DFT results

1. graphite (C) (P6_3/mmc): rVV10 (remark: doubtful) softest optical mode frequency at q = 0 (negative if unstable) 34.68 cm-1
2. LiCuIBr (P3m1): PBE+U+SOC softest optical mode frequency at q = 0 (negative if unstable) 40.29 cm-1
3. Sn3ZnO4, two-dimensional crystal, +3% biaxial strain in its plane: DFT-PBEsol effective mass of electrons 0.55 m_0
4. L1₁-ordered CuPt, on the lattice of NiPt: DFT-PBEsol calculated bandgap energy 0.00 eV
5. KSrZrNbO6 (P4/nmm), +1.5% biaxial strain in the (001) plane: HSE06@PBE calculated bandgap energy 2.97 eV
6. ScAl3B2N6 (P3m1), at 4 GPa: DFT-PBE effective mass of electrons 1.78 m_0
7. NbReSe2Te2 (P-6m2), at 3 GPa: DFT-PBEsol calculated bandgap energy 0.00 eV
8. Ir2Ni2GeSi (P3m1): DFT-r2SCAN density of states N(E) averaged over approximately E_F ± 0.2 eV 0.566 states/eV per atom
9. In4SiGe3O14 (R-3m), -3% uniaxial strain along [1-100], other dimensions held: DFT-PBE energy difference ΔE with respect to the unstrained lattice 9.669 meV per atom, uniaxial stress σ (positive in tension) -10.14 GPa
10. Ba2CaNb3O9 (Cmmm): MACE-MPA-0 (machine-learned potential) softest optical mode frequency at q = 0 (negative if unstable) -122.7 cm-1
11. Pt (Fm-3m): CHGNet 0.3.0 (machine-learned potential) atomic volume 15.7 A^3/atom [lab value: volume = 15.08 Å³/atom (diffraction)]
12. MgZn5O6 (R3), at 6 GPa: DFT-PBE lattice parameter a 5.608 Å, length of lattice vector c 15.59 Å, volumetric mass density 5.245 g/cm^3, mean distance to the closest neighbouring atom 1.965 Å, shortest center-to-vertex distance in the Zn coordination polyhedron 1.970 Å, longest Zn bond length in the first coordination shell 1.990 Å